Computed values

When VTaTiSi<sub>6</sub> (P2) (-1% (100) biaxial strain) is calculated with PBEsol, the density of states within about 0.2 eV of the Fermi level is 0.290 states/eV per atom, the energy relative to the unstrained cell is 4.206 meV/atom and the mean in-plane stress, positive in tension is -4.845 GPa.
When SnHfO<sub>2</sub>Se<sub>2</sub> (Cmmm) (under an applied pressure of 16 GPa) is calculated with PBE (remark: doubtful), the density of states within about 0.2 eV of the Fermi level is 0.099 states/eV per atom.
We ran AM05 on Pt<sub>6</sub>Ge<sub>2</sub>Si (P-6) (-0.8% (11-20) biaxial strain) and found that its density of states within about 0.2 eV of the Fermi level is 0.203 states/eV per atom.
We ran PW91 on ZnGeN<sub>2</sub> (P-6m2) (under an applied pressure of 0.5 GPa) and found that its density of states within about 0.2 eV of the Fermi level is 0.391 states/eV per atom.
When Co<sub>2</sub>RhRu (P3m1) is calculated with revTPSS, the density of states within about 0.2 eV of the Fermi level is 1.028 states/eV per atom, the mean Fermi velocity is 3.643 10⁵ m/s, the spin polarisation near the Fermi level is -10.32 % and the largest spin moment on one atom is 1.726 μB.
We ran PBE on layered perovskite Sr2MoO4 (I4/mmm) and found that its density of states within about 0.2 eV of the Fermi level is 0.366 states/eV per atom.
When NbN (P6<sub>3</sub>mc) is calculated with optB88-vdW, the density of states within about 0.2 eV of the Fermi level is 0.294 states/eV per atom and the mean Fermi velocity is 3.229 10⁵ m/s.
When MgGeSi<sub>2</sub>P<sub>4</sub> (I-4) is calculated with PBE, the density of states within about 0.2 eV of the Fermi level is 0.200 states/eV per atom.
We ran LDA on Ge2SbGaTe5 (P3m1) and found that its density of states within about 0.2 eV of the Fermi level is 0.304 states/eV per atom.
When MoKAsCl<sub>2</sub> (P-6m2) is calculated with r²SCAN, the density of states within about 0.2 eV of the Fermi level is 0.185 states/eV per atom, the spin polarisation near the Fermi level is -7.84 % and the largest spin moment on one atom is 1.631 μB.
When GePb<sub>2</sub> (P-3m1) is calculated with PBEsol, the density of states within about 0.2 eV of the Fermi level is 0.233 states/eV per atom.
When In (Im-3m) is calculated with r²SCAN, the density of states within about 0.2 eV of the Fermi level is 0.455 states/eV per atom, the mean Fermi velocity is 15.63 10⁵ m/s, the elastic constant C11 is 38.08 GPa, the elastic constant C12 is 45.05 GPa and the elastic constant C44 is 6.25 GPa.
When 1T-TiSe<sub>2</sub> (+0.5% (0001) biaxial strain) is calculated with vdW-DF-cx, the density of states within about 0.2 eV of the Fermi level is 0.279 states/eV per atom, the mean Fermi velocity is 3.610 10⁵ m/s, the energy relative to the unstrained cell is 0.456 meV/atom and the mean in-plane stress, positive in tension is 0.731 GPa.
When FeLaO<sub>3</sub> (Pm-3m) (keeping the LaAlO<sub>3</sub> lattice) is calculated with AM05, the density of states within about 0.2 eV of the Fermi level is 0.483 states/eV per atom, the spin polarisation near the Fermi level is -65.44 % and the largest spin moment on one atom is 2.284 μB. Measurements on unstrained FeLaO3 (orthorhombic perovskite, Pnma) find an ordered moment of 4.6 μB (for Fe).
When NiPdPtRu<sub>3</sub> (Pmm2) (-1% (001) biaxial strain) is calculated with PBE, the density of states within about 0.2 eV of the Fermi level is 1.465 states/eV per atom, the energy relative to the unstrained cell is 3.455 meV/atom and the mean in-plane stress, positive in tension is -3.977 GPa.
When GaMgP<sub>2</sub>C<sub>2</sub> (Pmm2) is calculated with PBE (remark: doubtful), the density of states within about 0.2 eV of the Fermi level is 0.272 states/eV per atom.
We ran r²SCAN on InGe (I-4m2) and found that its density of states within about 0.2 eV of the Fermi level is 0.469 states/eV per atom and its mean Fermi velocity is 10.38 10⁵ m/s.
When HfTiN2 (Pmmn) is calculated with PBEsol, the density of states within about 0.2 eV of the Fermi level is 0.325 states/eV per atom.
We ran PBE+D3(BJ) on YTaSe2Te2 (P-6m2, No. 187) and found that its density of states within about 0.2 eV of the Fermi level is 0.910 states/eV per atom.
We ran r²SCAN on CuCoCr<sub>6</sub> (P-6m2) and found that its density of states within about 0.2 eV of the Fermi level is 1.264 states/eV per atom, its spin polarisation near the Fermi level is -21.58 % and its largest spin moment on one atom is 1.380 μB.
We ran PBEsol+D3(BJ) on LiC (P6<sub>3</sub>/mmc) (remark: doubtful) and found that its density of states within about 0.2 eV of the Fermi level is 0.441 states/eV per atom.
We ran PBE on TiBaTe<sub>3</sub> (P6<sub>3</sub>/mmc) and found that its density of states within about 0.2 eV of the Fermi level is 0.461 states/eV per atom.
When ZrHfSe<sub>4</sub> (R-3m) is calculated with r²SCAN, the density of states within about 0.2 eV of the Fermi level is 0.267 states/eV per atom.
When NaAs<sub>2</sub> (Fd-3m) is calculated with PBEsol (remark: doubtful), the density of states within about 0.2 eV of the Fermi level is 0.276 states/eV per atom.